r2SCAN, at 300 K with vibrations predicts that Ti4GaC2 (space group Cmcm) has a r2SCAN volume at 300 K including vibrational effects of 13.11 Å3/atom.

r2SCAN+rVV10 predicts that Ti₂GaN (space group P6₃/mmc, No. 194) has a bulk modulus K of 176 GPa. When Ti2GaN (P63/mmc) is measured, the bulk modulus is 189 GPa (hexagonal, fit to compression data up to about 50 GPa).

the Boltzmann equation for a metal (on r2SCAN's electron-phonon coupling, with PBEsol's spin-orbit correction) gives Ta2Mo (space group P4/nmm) an electron λ_mfp (300 K, r2SCAN, any SOC correction applied) of 6.3 nm, a phonon-limited electrical resistivity at 300 K (r2SCAN, including any spin-orbit correction) of 11.61 μΩ cm, a line resistivity at 8 nm linewidth and 300 K (square cross-section, r2SCAN with any spin-orbit coupling correction) of 17.5 μΩ cm, a Drude relaxation time at 300 K (r2SCAN, with any spin-orbit correction) of 8.3 fs, a ρ_max/ρ_min over crystal directions of 1.72 and an e-ph-limited resistivity at 300 K, minimised over current direction of 9.99 μΩ cm.

r2SCAN+rVV10 predicts that ordered Mg₀.₄Cd₀.₆Se (space group Cmc2₁, No. 36) has a bulk modulus K of 52 GPa.

r2SCAN+U gives MgCrV(PO₄)₂(OH)₂ (space group P1̄, No. 2) a bulk modulus K of 114 GPa.

r2SCAN predicts that ScFeCo₂ (space group R3̄m, No. 166) has a formation enthalpy of -0.2 eV atom⁻¹.

r2SCAN predicts that Rb₃Au₃Sb₂ (space group R3̄m, No. 166) has a mean atomic volume of 34 Å3/atom. Measurements on it find a volume of 32.49 Å³/atom (diffraction).

r2SCAN gives Mn₃Fe₂ (space group R3̄m, No. 166) a volumetric mass density of 6.80 g/cc, an E_compound − E_competing phases of 157 meV per atom, an energy of cohesion of 3.65 eV atom⁻¹ and an electronic density of states at the Fermi level N(E_F) of 0.74 per eV per atom.

r2SCAN predicts that NaGeIO6 (space group P312) has a formation enthalpy of -1.1 eV atom⁻¹.

HSE06 gives EuCuTeF (space group P4/nmm, No. 129) a calculated smallest direct band-gap energy E_g,dir of 2.24 eV.

r2SCAN gives Hf₂Zr₂AuC₃ (space group P6₃/mmc, No. 194) a mean imaginary relative permittivity ε″ due to interband transitions in the 800–2500 nm range of 31.4, a ⟨σ_abs⟩/V over the 700–1350 nm band for a small sphere in H₂O of 5.6 μm² per μm³ and a ⟨σ_abs⟩/V over the 400–700 nm band for a small sphere in H₂O of 17.0 μm² per μm³.

r2SCAN gives a Cd₂Zn(310) slab (space group Fm3̄m, No. 225) a specific surface energy of 0.5 J m⁻².

HSE06 gives Ag₂MgSnTe₄ (space group I4̄2m, No. 121) a calculated smallest direct band-gap energy E_g,dir of 0.82 eV.

r2SCAN predicts that NdGeSi (space group Imma, No. 74) has an intraband plasma energy at the r2SCAN level of 5.14 eV, a 300 K resistivity of 8-nm-wide square nanowires calculated with the r²SCAN functional of 26.2 μΩ cm, a phonon contribution to the resistivity at 77 K (Ziman formula, r2SCAN meta-GGA) of 4.58 μΩ cm, a Drude mean free time of electrons at 300 K from the r2SCAN functional of 7.0 fs, a temperature coefficient of the phonon-limited resistivity at 300 K in r2SCAN of 0.362 % per K and a ρ_max/ρ_min over crystal directions of 2.49.

r2SCAN+rVV10 with independent particles and HSE06's gap, where absorption reaches 1 per μm gives β-TaON (space group P2₁/c, No. 14) (gap: HSE06, wavelength: 450, thickness: 500) (remark: by direct transitions alone, 0.32 eV above the indirect gap) an optical absorption edge taken at α = 1 μm⁻¹ of 3.45 eV.

B3LYP predicts that CuAlSeS (space group I2₁2₁2₁, No. 24) has a calculated E_gap of 2.9 eV.

r2SCAN gives an A15 Mo₃Ge(111) slab an electron work function of 4.1 eV.

r2SCAN predicts that Mg₂HgS₃ (space group Cmc2₁, No. 36) has a formation enthalpy of -1.2 eV atom⁻¹.

r2SCAN gives Sr₅Cr₅O₁₄ (space group R3̄m, No. 166) a volumetric mass density of 5.10 g/cc, an E_compound − E_competing phases of 9 meV per atom, an energy of cohesion of 5.47 eV atom⁻¹ and an electronic density of states at the Fermi level N(E_F) of 0.41 per eV per atom.

anisotropic Eliashberg theory in r2SCAN gives BaRhIn₄ (space group Pmma, No. 51) an anisotropic Eliashberg Tc with the r2SCAN functional (incl. SOC correction, if any) of 0.0 K.

r2SCAN predicts that MnAl₃ (space group I4/mmm, No. 139) has a width of the hyperbolic energy window of 0.00 eV, a chroma √(a*² + b*²) of 2, a L* of 82, an a* of -2, a yellowness (b*) of -2 and a minimum plasma energy over polarizations of 3.39 eV.

anisotropic Eliashberg theory in r2SCAN predicts that CaZn₂ (space group Imma, No. 74) has a superconducting transition temperature from anisotropic Eliashberg theory with the r2SCAN functional of 0.1 K.

r2SCAN predicts that Co7Al3 (space group P4/mmm) (remark: the magnetic order is undecided) has a net magnetization of 0.9 μB per atom.

Boltzmann equation in the hybrid HSE06 predicts that wolframite-type MnMoO₄ (remark: without scattering by spins) has a ratio of largest to smallest principal lattice thermal conductivity at 300 K from the phonon Boltzmann equation at the HSE06 level of 3.06, a LTC in the most thermally resistive direction at 300 K from the phonon Boltzmann equation at the HSE06 level of 1.56 W/(m·K) and a HSE06 lattice thermal conductivity κ_lat at 300 K, averaged over x, y and z of 3.1 W/(m·K).